DFT results

[LDA] MgGeO2 (P4mm): average electron effective mass = 0.58 m0
[PBE+D3(BJ)] TiSSe (P-3m1): volume per atom = 19.2 A^3/atom
[WC] MoS2, free-standing 2D crystal, uniaxially strained in-plane by +1.5%, normal to a shortest lattice vector: lowest optical-branch frequency at the BZ center (negative for an imaginary mode) = 281.1 cm⁻¹
[PBEsol] Pb3CdTe4 (Imma), -2.4% biaxial strain parallel to (100): volume per atom = 30.5 A^3/atom
[PET-OMat-S (machine-learned potential)] Co6ZrSiGe5 (P6mm) (remark: without LO-TO splitting): highest optical phonon frequency at Γ = 404 cm⁻¹
[MACE-MPA-0+D3(BJ) (machine-learned potential)] ordered ZrNCl0.5Br0.5 (Pmm2), +0.8% biaxial strain parallel to (001): volume per atom = 20.8 A^3/atom
[PBE+U] BiCrSnO5 (C2/m): lattice constant a = 13.55 Å, b-axis length = 5.489 Å, c-axis lattice parameter = 7.251 Å, conventional-cell β = 112.6 deg
[MACE-MPA-0 (machine-learned potential)] TiAg3 (Pm-3m) (remark: without LO-TO splitting): highest optical phonon frequency at Γ = 142 cm⁻¹
[MACE-MPA-0 (machine-learned potential)] TiNb2N3 (Immm): bulk modulus K = 287 GPa
[SevenNet-0+D3(BJ) (machine-learned potential)] Ba3ZrPb2O9 (P-3m1): formation energy per atom = -2.34 eV per atom
[PBE] ScNi2Si2 (I4/mmm): mean density of states in a window of roughly ±0.2 eV centred on E_F = 0.681 states/eV per atom
[PBE] ordered Ga1.5Al0.5O3 (Cm), -1.6% axial strain in the [010] direction: volume per atom = 10.5 A^3/atom
[SevenNet-0 (machine-learned potential)] scotlandite (PbSO3) (remark: without LO-TO splitting): highest optical phonon frequency at Γ = 849 cm⁻¹; vs lab value: highest zone-centre phonon = 935 cm⁻¹ (Raman)
[LAK] W4CS (I-4m2) (remark: doubtful: it includes the strain energy of another functional's geometry): formation energy per atom = 0.60 eV per atom
[PBE] HfMoTiN3 (Imm2): formation energy per atom = -1.22 eV per atom
[SevenNet-l3i5 (machine-learned potential)] LaGdCuO4 (Cmmm): frequency of the highest optical mode at Γ in the computed cell = 559.0 cm⁻¹, total energy with respect to the I4mm-ordered phase = 3.409 meV atom⁻¹